Q: What does r²SCANh give for WCr11Si24 (space group F222)?
A: The volume is 11.6 Å³ per atom.

Q: What does r²SCAN give for Fe5Co2 (space group C2/m)?
A: The volume is 11.5 Å³ per atom.

Q: What does r²SCAN+rVV10 give for calcium tin oxide (space group Pnma)?
A: The volume is 12.3 Å³ per atom.
As measured, it has a volume of 12.42 Å³/atom (diffraction).

Q: What does r²SCAN give for BaPd5As2 (space group I4/mmm)?
A: The volume is 18.7 Å³ per atom.

Q: What does r²SCAN give for V2WCr (space group Fm-3m)?
A: The volume is 13.7 Å³ per atom.

Task: estimate the r²SCAN result for ScReAl (space group Imma).
Answer: volume 17.1 Å³ per atom

Task: estimate the vdW-DF-cx result for InSbO3 (space group R-3).
Answer: volume 17.4 Å³ per atom

Q: What does r²SCAN+rVV10 give for CoHPO3·H2O (space group Pca21)?
A: The volume is 9.7 Å³ per atom.
When CoHPO3·H2O (Pca21) is measured, the volume is 10.02 Å³/atom (diffraction).

Task: estimate the r²SCAN result for AgCdSb (space group F-43m).
Answer: volume 24.1 Å³ per atom

Q: What does r²SCAN give for TlAlTe2 (space group I4/mcm)?
A: The volume is 32.0 Å³ per atom.

Task: estimate the r²SCAN result for Er4OsBr4 (space group C2/c).
Answer: volume 27.9 Å³ per atom

Task: estimate the r²SCAN result for Zr2Nb2C3 (space group R-3m).
Answer: volume 13.6 Å³ per atom

Task: estimate the r²SCAN result for Hf3Zr2Al2Si2 (space group P21/c).
Answer: volume 19.0 Å³ per atom

Q: What does r²SCAN give for YSc4O (space group Cmcm)?
A: The volume is 21.0 Å³ per atom.

Task: estimate the HSE result for GeSb2O5 (space group Cmc21).
Answer: volume 14.8 Å³ per atom

Task: estimate the r²SCAN+D4 result for Bi2AsS2 (space group C2/m).
Answer: volume 25.9 Å³ per atom

Q: What does r²SCAN give for rocksalt titanium monoboride (space group Fm-3m) (no spin)?
A: The volume is 11.6 Å³ per atom.
As measured, TiB (Pnma) has a volume of 10.67 Å³/atom (diffraction).

Task: estimate the r²SCAN result for Ba2Hf3Nb4O18 (space group P21/c).
Answer: volume 13.7 Å³ per atom

Q: What does r²SCAN give for YFe2B2 (space group I4/mmm)?
A: The volume is 11.9 Å³ per atom.

Q: What does r²SCANh give for Dy2AlS (space group Cmcm)?
A: The volume is 22.7 Å³ per atom.

Task: estimate the r²SCAN+U+rVV10 result for Mn3Ga2O8 (space group C2/m).
Answer: volume 10.7 Å³ per atom

Q: What does r²SCAN give for PrAlGe2 (space group P-3m1)?
A: The volume is 22.5 Å³ per atom.

Q: What does HSE give for mullite-type Bi2Fe4O9?
A: The volume is 13.7 Å³ per atom.
Measurements on it find a volume of 13.34 Å³/atom (diffraction).

Task: estimate the r²SCAN result for NaCu9Si3 (space group C2/m).
Answer: volume 12.7 Å³ per atom